trigonal tellurium, pressure: 4.5 GPa; r2SCAN+rVV10; calculated band gap 0.00 eV [measured: Te (trigonal, P3121) at ambient pressure: band gap = 0.32 eV (quoted from earlier literature)]
NaReO4 in I41/a; GGA-PBEsol; calculated band gap 3.50 eV